Calculated properties

| formula | symmetry | case | experiment | functional | remark | result |
|---|---|---|---|---|---|---|
| α-As$_2$Te$_3$ | - | - | volume 28.25 Å³/atom (diffraction) | DFT-LDA | - | volume per atom 27.5 Å³/atom |
| Zn$_3$Se$_2$S | No. 44 | - | - | RPBE | - | calculated band-gap energy 1.51 eV |
| NaBiPb$_2$O$_6$ | No. 99 | - | - | SevenNet-0 (machine-learned potential) | without LO-TO splitting | highest optical phonon frequency at Γ 606 1/cm |
| ordered Sn$_{0.125}$Si$_{0.375}$Ge$_{0.5}$ | No. 121 | +2.4% shear strain between [001] and [110] | - | DFT (PBEsol) | - | ΔE vs. the undeformed cell 2.474 meV per atom; τ$_{shear}$ 1.447 GPa |